compound	symmetry	case	method	remark	result	measured
La2O3	R-3c, #167	-	AM05	-	atomic volume 17.4 Å^3/atom	La2O3 (Ia-3): volume = 18.62 Å³/atom (diffraction)
IrO2	P42/mnm	Cr substituting for Ir, 1 in 8	TPSS	doubtful: it includes the strain energy of another functional's geometry	energy of substitution -3.47 eV	-
HfZr2NbN4 (110)	P4/mmm, #123	4.5 Å film	HSE03	-	density of states N(E) averaged over approximately E_F ± 0.2 eV 0.448 states/eV per atom	-
CaCoSb2	P4/nmm	-	PET-OMat-S (machine-learned potential)	-	ΔH_f -0.46 eV atom⁻¹	-
In5P2As3	I-4m2	-	DFT (r2SCAN)	-	calculated band gap 0.42 eV	In5P2As3 (alloy, F-43m): band gap = 0.79 eV (film, 77 K, photoluminescence)
AlPSiS	P3m1	-	DFT (LDA)	-	hole conductivity effective mass (directional harmonic mean) 0.452 mₑ	-
Mg4CdHgZn2Se8	Pm, #6	-	DFT (r2SCAN)	-	CBM effective mass 0.15 mₑ	-
Sc3VO7	C222_1, #20	Sn(V) defect, 1 in 4	AM05	doubtful: it includes the strain energy of another functional's geometry	energy of substitution 4.21 eV	-
TiHfCN	P4mm, #99	B(C) defect (site 1 of 3), 1 in 12	DFT (r2SCAN)	-	density of states N(E) averaged over approximately E_F ± 0.4 eV 0.277 states/eV per atom	-
Mo3P	C2	As substituting for P, 1 in 8	hybrid DFT (HSE06)	doubtful: it includes the strain energy of another functional's geometry	energy of substitution 1.36 eV	-
SrMg2SnSi	I4mm, #107	-	r2SCAN+D3(BJ)-ATM+SOC	-	ΔH_f -0.44 eV atom⁻¹	-
MgSc2SnO6 (10-10)	P-3m1, #164	11.6 Å film	mBEEF	-	IP 5.57 eV	-
GaAsS3Se	P1	neutral Ga vacancy, 36-atom cell	DFT (r2SCAN)	-	calculated maximum gap around the Fermi energy 1.391 eV; calculated highest occupied to lowest unoccupied eigenvalue gap 0.000 eV	-
Mg2HfO4 (100)	C2/m, #12	10.6 Å film	mTASK	-	IP 6.26 eV	-
Hf3Pt2Se10	C2/m, #12	ultrathin sheet, 1 layer	r2SCAN+D3(BJ)	-	energy of cleavage 0.34 J/m^2	-
Hf6AlN	R-3	(11-20) surface, 8.3 Å film	DFT (PBEsol)	-	calculated band gap 0.00 eV	-
HgZn3Se4	Pmn2_1, #31	-	DFT (r2SCAN)	-	ΔH_f -0.69 eV atom⁻¹	-
LaCo2Zn5 (010)	Immm, #71	7.2 Å film	DFT (PBEsol)	-	workfunction 4.09 eV	-
Ta2Si	I4/mcm	Co substituting for Ta, 1 in 16	DFT (PBEsol)	-	density of states N(E) averaged over approximately E_F ± 0.4 eV 0.606 states/eV per atom	-
CuSbS2	P-1, #2	Ni(Cu) defect (2-fold site), 1 in 8	SevenNet-l3i5 (machine-learned potential)	-	energy of substitution -0.43 eV	-
Cs2UBr6	Fm-3m	(111) surface, 6.4 Å film	DFT (PBEsol)	-	average nearest-neighbour interatomic distance 2.963 Å; film thickness (nucleus to nucleus) 3.175 Å; shortest interatomic distance d_min 2.756 Å	-
FeSi2	-	thin film exposing the (110) face, about 8 Å thick, with Co for the outermost Fe	GAM	-	workfunction 4.73 eV	-
Mo8Co5Ir3	Fmm2, #42	-	DFT (r2SCAN)	-	mean Co–neighbor distance (12 nearest neighbors) 2.666 Å	-
Au6AgIn2	P4_2/mnm, #136	-	DFT (PBEsol)	-	atomic volume 17.7 Å^3/atom	-